According to DFT-r2SCAN, BaCu2O2 (I41/amd, tetragonal) has a frequency-pressure slope of the highest phonon mode of 3.3 cm-1/GPa, a mode Grüneisen parameter of the highest-frequency phonon of 0.39, a smallest Gruneisen parameter of phonon modes at 50 cm-1 and above of -1.8 and a B_0 of 73 GPa.
According to DFT-r2SCAN, antiperovskite Dy3AlC has a frequency-pressure slope of the highest phonon mode of -5.0 cm-1/GPa, a mode Grüneisen parameter of the highest-frequency phonon of -1.57, a smallest Gruneisen parameter of phonon modes at 50 cm-1 and above of -1.57 and a B_0 of 85 GPa.
According to DFT-r2SCAN, ZrCo2Si2 (I4/mmm) has a frequency-pressure slope of the highest phonon mode of 4.7 cm-1/GPa, a mode Grüneisen parameter of the highest-frequency phonon of 1.84, a smallest Gruneisen parameter of phonon modes at 50 cm-1 and above of 1.17 and a B_0 of 199 GPa.
According to DFT-r2SCAN, Al2Sn(BO3)2F2 (I41/amd) has a frequency-pressure slope of the highest phonon mode of 9.8 cm-1/GPa, a mode Grüneisen parameter of the highest-frequency phonon of 0.45, a smallest Gruneisen parameter of phonon modes at 50 cm-1 and above of -2.7 and a B_0 of 68 GPa.
At the DFT-r2SCAN level, DyPdPb (P-62m, hexagonal) shows a frequency-pressure slope of the highest phonon mode of 3.4 cm-1/GPa, a mode Grüneisen parameter of the highest-frequency phonon of 2.20, a smallest Gruneisen parameter of phonon modes at 50 cm-1 and above of 1.5 and a B_0 of 93 GPa.
At the r²SCAN+rVV10 level, Ba(O2)5 (P4/mcc) (remark: In frozen waves, with the same functional and other k-points, the mode nearest to the one at 5 cm⁻¹ lies at 16, so that frequency is doubtful) shows a frequency-pressure slope of the highest phonon mode of -3.6 cm-1/GPa, a mode Grüneisen parameter of the highest-frequency phonon of -0.08, a smallest Gruneisen parameter of phonon modes at 50 cm-1 and above of -0.08 and a B_0 of 33 GPa.
At the DFT-r2SCAN level, In2SiO5 (Pnnm) shows a frequency-pressure slope of the highest phonon mode of 5.9 cm-1/GPa, a mode Grüneisen parameter of the highest-frequency phonon of 0.64, a smallest Gruneisen parameter of phonon modes at 50 cm-1 and above of -2.2 and a B_0 of 109 GPa.
According to r²SCAN+U, K2NiF4-type La2CoO4 has a frequency-pressure slope of the highest phonon mode of 8.4 cm-1/GPa, a mode Grüneisen parameter of the highest-frequency phonon of 1.92, a smallest Gruneisen parameter of phonon modes at 50 cm-1 and above of 0.73 and a B_0 of 154 GPa.
At the r²SCAN+rVV10 level, Bi3TeS2 (P-3m1, trigonal) shows a frequency-pressure slope of the highest phonon mode of 4.6 cm-1/GPa, a mode Grüneisen parameter of the highest-frequency phonon of 0.52, a smallest Gruneisen parameter of phonon modes at 50 cm-1 and above of -0.5 and a B_0 of 27 GPa.
At the DFT-r2SCAN level, YPdGa (Pnma, orthorhombic) shows a frequency-pressure slope of the highest phonon mode of 3.6 cm-1/GPa, a mode Grüneisen parameter of the highest-frequency phonon of 1.77, a smallest Gruneisen parameter of phonon modes at 50 cm-1 and above of 0.2 and a B_0 of 102 GPa.
According to DFT-r2SCAN, Zr4ON3 (Cmmm, orthorhombic) has a frequency-pressure slope of the highest phonon mode of 2.7 cm-1/GPa, a mode Grüneisen parameter of the highest-frequency phonon of 1.05, a smallest Gruneisen parameter of phonon modes at 50 cm-1 and above of -0.4 and a B_0 of 238 GPa.
At the r²SCAN+rVV10 level, SnSb2Te4 (R-3m, rhombohedral) shows a frequency-pressure slope of the highest phonon mode of 2.8 cm-1/GPa, a mode Grüneisen parameter of the highest-frequency phonon of 0.50, a smallest Gruneisen parameter of phonon modes at 50 cm-1 and above of -0.1 and a B_0 of 32 GPa. As measured, SnSb2Te4 (R-3m) has a bulk modulus of 31.6 GPa (300 K, high-pressure powder XRD).
According to DFT-r2SCAN, scheelite SrWO4 (I41/a, tetragonal) has a frequency-pressure slope of the highest phonon mode of 3.1 cm-1/GPa, a mode Grüneisen parameter of the highest-frequency phonon of 0.24, a smallest Gruneisen parameter of phonon modes at 50 cm-1 and above of -0.38 and a B_0 of 73 GPa. As measured, it has a bulk modulus of 64 GPa.
According to r²SCAN+U, NiB4O7 (Cmcm, orthorhombic) has a frequency-pressure slope of the highest phonon mode of 3.8 cm-1/GPa, a mode Grüneisen parameter of the highest-frequency phonon of 0.74, a smallest Gruneisen parameter of phonon modes at 50 cm-1 and above of -0.9 and a B_0 of 233 GPa.
According to r²SCAN+rVV10, BiSbF8 (P21/m, monoclinic) has a frequency-pressure slope of the highest phonon mode of 3.8 cm-1/GPa, a mode Grüneisen parameter of the highest-frequency phonon of 0.20, a smallest Gruneisen parameter of phonon modes at 50 cm-1 and above of -0.5 and a B_0 of 36 GPa.
At the DFT-r2SCAN level, Na2Zn(OH)4 (P21/c, monoclinic) shows a frequency-pressure slope of the highest phonon mode of -4.0 cm-1/GPa, a mode Grüneisen parameter of the highest-frequency phonon of -0.04, a smallest Gruneisen parameter of phonon modes at 50 cm-1 and above of -0.31 and a B_0 of 35 GPa.
At the DFT-r2SCAN level, HfTi3N4 (Cmmm, orthorhombic) shows a frequency-pressure slope of the highest phonon mode of 3.1 cm-1/GPa, a mode Grüneisen parameter of the highest-frequency phonon of 1.42, a smallest Gruneisen parameter of phonon modes at 50 cm-1 and above of 1.39 and a B_0 of 284 GPa.
According to DFT-r2SCAN, Ti3NbN4 (Pm-3m) has a frequency-pressure slope of the highest phonon mode of 3.9 cm-1/GPa, a mode Grüneisen parameter of the highest-frequency phonon of 2.04, a smallest Gruneisen parameter of phonon modes at 50 cm-1 and above of 1.12 and a B_0 of 303 GPa.
According to DFT-r2SCAN, La3MnInS7 (P63, hexagonal) has a frequency-pressure slope of the highest phonon mode of 7.5 cm-1/GPa, a mode Grüneisen parameter of the highest-frequency phonon of 1.11, a smallest Gruneisen parameter of phonon modes at 50 cm-1 and above of -0.4 and a B_0 of 53 GPa.
According to DFT-r2SCAN, Pt5AgP (P4/mmm, tetragonal) has a frequency-pressure slope of the highest phonon mode of 3.6 cm-1/GPa, a mode Grüneisen parameter of the highest-frequency phonon of 2.48, a smallest Gruneisen parameter of phonon modes at 50 cm-1 and above of 2.2 and a B_0 of 221 GPa.
According to DFT-r2SCAN, VFe (Pm-3m) has a frequency-pressure slope of the highest phonon mode of 3.2 cm-1/GPa, a mode Grüneisen parameter of the highest-frequency phonon of 1.76, a smallest Gruneisen parameter of phonon modes at 50 cm-1 and above of 1.76 and a B_0 of 111 GPa. In experiments on it, the bulk modulus is 176 GPa (ultrasonic pulse-echo).
At the DFT-r2SCAN level, CaCu2O3 (Cmmm) shows a frequency-pressure slope of the highest phonon mode of 4.1 cm-1/GPa, a mode Grüneisen parameter of the highest-frequency phonon of 0.64, a smallest Gruneisen parameter of phonon modes at 50 cm-1 and above of -0.8 and a B_0 of 99 GPa.
At the DFT-r2SCAN level, rock-salt YAs (Fm-3m, cubic) shows a frequency-pressure slope of the highest phonon mode of 4.7 cm-1/GPa, a mode Grüneisen parameter of the highest-frequency phonon of 2.18, a smallest Gruneisen parameter of phonon modes at 50 cm-1 and above of 2.18 and a B_0 of 81 GPa.
According to r²SCAN+rVV10, 1T-SiTe2 has a frequency-pressure slope of the highest phonon mode of 4.9 cm-1/GPa, a mode Grüneisen parameter of the highest-frequency phonon of 0.37, a smallest Gruneisen parameter of phonon modes at 50 cm-1 and above of 0.37 and a B_0 of 25 GPa.